Simulation summary

Compound; Symmetry; System; Functional; Remark; Result; experimental value
In6Te3Se2S; -; sheet; PBE+D3(BJ); -; hole mass (harmonic mean over directions) 0.586 m_e; -
ScPO4; I-4; -; GW (G₀W₀@PBE); -; computed smallest direct gap 7.359 eV; -
Cs6CdZnCl10; #121; -; DFT (PBEsol); -; computed smallest direct gap 3.835 eV; -
InAlP2; P3m1; +1% biaxial strain in the (11-20) plane; DFT (PBEsol); -; "energy relative to the unstrained cell 2.054 meV/atom; mean in-plane stress, positive in tension 1.459 GPa"; -
WAl2; #225; -; r2SCAN meta-GGA; -; volume 19 Å³ per atom; -
KNbO3 (potassium niobate); #221; -; DFT (PBE); -; "lattice constant a 4.019 Å; density 4.606 g/cm³; mean distance to the nearest neighbour 2.176 Å; shortest distance from O to its first shell of neighbours 2.009 Å; longest distance from O to its first shell of neighbours 2.009 Å"; a = 4.023 Å (cubic), density 4.634 g/cm³ (cubic perovskite, calculated from crystal structure)
BiSbGa2Te6; -; free-standing 2D crystal; DFT (PBE); doubtful; electron affinity 4.5 eV; -
PtSeTe; -; free-standing 2D crystal; DFT-LDA; -; density of states within about 0.2 eV of the Fermi level 0.307 states/eV per atom; -
hexagonal gallium nitride; -; -; DFT (PBEsol); -; "lattice constant a 3.183 Å; lattice constant c 5.186 Å; density 6.112 g/cm³; mean distance to the nearest neighbour 1.946 Å"; a = 3.19, c = 5.18 Å (2H), density 6.1 g/cm³ (hexagonal, 293 K)
In3Ga3AlAs7; #160; -; DFT (PBE); -; "density 5.001 g/cm³; mean distance to the nearest neighbour 2.526 Å; lattice constant a 4.198 Å; lattice constant c 72.14 Å; mean distance from the As site to its 4 nearest neighbours 2.574 Å"; -
AgIn5S8; F-43m; -; DFT (PBE); -; volume 24 Å³ per atom; -
ZrCl (zirconium monochloride); #166; -; PBE+D3(BJ); -; mean Fermi velocity 2.331 10⁵ m/s; -
cubic perovskite cesium lead bromide; -; -0.8% [111] uniaxial strain; PBE0; -; computed smallest direct gap 2.963 eV; -
TiSiC2; #8; Pm configuration, 50% heteroatomic pairs; PET-OMAD-S (machine-learned potential); -; volume 12 Å³ per atom; -
Si4GeSn3; #8; -; r2SCAN meta-GGA; -; "lattice constant a 8.340 Å; lattice constant b 8.275 Å; lattice constant c 5.918 Å; density 4.400 g/cm³; mean distance to the nearest neighbour 2.486 Å; β of the conventional cell 90.16 °"; -
Ru3NiGeSi2; #62; -; DFT (PBE); -; volume 13 Å³ per atom; -
Li2SrHfGe2; #189; -2.4% [11-20] uniaxial strain; PET-MAD-S 1.6+D3(BJ) (machine-learned potential); -; volume 20 Å³ per atom; -
Pd2Si (palladium silicide); #194; -; revPBE; -; density of states within about 0.2 eV of the Fermi level 0.437 states/eV per atom; -
SrSc2SnO6; #155; under an applied pressure of 8 GPa; GW (G₀W₀@PBE); -; computed band gap 2.5 eV; -
ZrMoN2; #123; -; DFT (PBEsol); -; "density of states within about 0.2 eV of the Fermi level 0.629 states/eV per atom; mean Fermi velocity 5.279 10⁵ m/s; shear modulus (Hill average) 127.0 GPa; Young's modulus (Hill average) 334.7 GPa; elastic constant C11 468.1 GPa; elastic constant C12 329.2 GPa"; -
TlCl (thallium chloride); #225; -; AM05; -; bulk modulus 25 GPa; TlCl (Pm-3m): bulk modulus 23.6 GPa
GaAlO3; #8; -; PBE0@PBE; -; computed smallest direct gap 5.630 eV; GaAlO3 (alloy, R-3c): band gap 6.45 eV (film, XPS energy-loss onset)
Cd3Hg2S3Se2; #160; -1% (0001) biaxial strain; Stillinger-Weber (force field); -; volume 26 Å³ per atom; -
In4BrClI2; Cm; at 1.5 GPa; HSE06 hybrid DFT; -; computed band gap 1.1 eV; -
Bi2Sb2Se3Te3; #8; under an applied pressure of 4.5 GPa; PBE+D3(BJ); doubtful: the gap is so narrow that the bands may be crossed or inverted; computed band gap 0.1 eV; -
Y2InGaSe6; P-6m2; at 6 GPa; SCAN; doubtful: the gap is so narrow that the bands may be crossed or inverted; computed smallest direct gap 0.053 eV; -
V2SeTe3; P-3m1; on the lattice of W2SeTe3; DFT (PBE); -; net magnetic moment 0.3 μB per atom; -
MnNiP; #189; -1.5% (0001) biaxial strain; RPBE; -; computed band gap 0.0 eV; -
orthorhombic Cu3AsS4; -; +1.5% (001) biaxial strain; PET-MAD-S 1.6 (machine-learned potential); -; volume 19 Å³ per atom; unstrained Cu3AsS4 (Pmn21): volume 18.46 Å³/atom (diffraction)
NaAl2P; #180; -; DFT (PBE); -; volume 21 Å³ per atom; -
diaspore (HAlO2); -; -; MACE-MPA-0 (machine-learned potential); -; formation energy -2.5 eV per atom; formation enthalpy -1000 kJ/mol (α, orthorhombic, 298.15 K)
ZrSSe; -; free-standing 2D crystal; PW91; doubtful; electron affinity 5.1 eV; -